Calculated properties

## Pd3Cu (space group P63/mmc), (0001) surface, 4.4 Å film
r2SCAN+SOC results
work function Φ: 5.1 eV

## TiAl₂ (space group Pmmn)
WC results
DOS within ~0.2 eV of EF: 0.720 states/eV per atom

## YCo3Cu2 (space group P6/mmm), neutral B interstitial, 36-atom cell
DFT (PBEsol) results
DOS within ~0.4 eV of EF: 0.881 states/eV per atom
spin polarization P close to the Fermi level: -47.18 %
total magnetic moment per cell: 20.49 Bohr magnetons
maximum site-projected spin moment: 1.465 Bohr magnetons

## Nb₆Mo₅Ge (space group Immm), (0 0 1) facet, t_film = 13.5 Å
r2SCAN+SOC results
work function Φ: 4.7 eV

## tin(II) sulfide (SnS) (space group I4/m), (1 0 0) facet, t_film = 16.6 Å
r2SCAN+rVV10 results
conduction band minimum below the vacuum level: 4.0 eV
lab value: SnS (orthorhombic (GeS-type, Pnma)): electron affinity 3.78 eV ((100) face, photoemission plus optical absorption)

## PoSe₃ (space group Im3̄m)
DFT (r2SCAN) results
volumetric mass density: 7.125 g/cm3
average nearest-neighbor distance: 2.962 Å
a: 5.924 Å
average bond length from Po to its 6 closest atoms: 2.962 Å
average bond length from Se to its 6 closest atoms: 2.962 Å

## Y₃Co₂, film with its surfaces parallel to the (0001) planes, film thickness ~12 Å
hybrid DFT (HSE06) results
work function Φ: 2.5 eV

## Sc₂Co₃Al, film with its surfaces parallel to the (101̄0) planes, about 9 Å thick, orientation given in the ordered crystal's axes, with iron in place of the outermost cobalt
DFT (PBEsol) results
total magnetic moment per atom: 0.3 μB per atom

## BaCaF₂ (space group R3̄m), (101̄0) facet, t_film = 11.3 Å
r2SCAN+rVV10+SOC results
surface energy per unit area: 0.6 J m-2

## Ba₂Ag₃PdZn₄ (space group C222)
r2SCAN+SOC results
remark: doubtful: it includes the strain energy of another functional's geometry
formation enthalpy: -0.3 eV per atom

## Ga2TeSe (space group C2/m), sheet, 1 layer
HSE12 results
calculated lowest direct band-gap energy E_dir: 2.662 eV
lab value: GaTe0.5Se0.5 (alloy, monoclinic, C2/m): band gap 1.8 eV (nanostructure, photoluminescence)

## Hf₆C₃N₂O (space group C2/m), (1 0 0) facet, t_film = 20.5 Å
r2SCAN+rVV10 results
surface energy per unit area: 2.4 J m-2

## CoPtCu₄ (space group P3̄m1), (101̄0) facet, t_film = 9.0 Å
WC results
DOS within ~0.2 eV of EF: 0.712 states/eV per atom
spin polarization P close to the Fermi level: -39.31 %
maximum site-projected spin moment: 1.671 Bohr magnetons

## Co₄Ni₃ (space group P6₃/m), (0001) facet, t_film = 4.0 Å
HSEsol results
remark: doubtful: it includes the strain energy of another functional's geometry
surface energy per unit area: 2.0 J m-2

## Ba3Pd4Au4 (space group I-42m), neutral Pd vacancy, 33-atom cell
DFT (r2SCAN) results
remark: doubtful: the average over energy may be far from the value at the Fermi level itself, and can even change the other way
DOS within ~0.4 eV of EF: 0.200 states/eV per atom

## HfFePd6 (space group P63/mmc), neutral Pd vacancy (site 2 of 2), 32-atom cell, from the pure elements
DFT (r2SCAN) results
E_f: 1.9 eV